First-principles data

Au2CrO2 (#164), (0001) plane strained biaxially by +0.5% | HSE06 | volume: 13.2 Å³ per atom
Ge (#189) | PBEsol | volume: 18.4 Å³ per atom; vs observed: Ge (Fd-3m): volume = 22.64 Å³/atom (298 K, diffraction)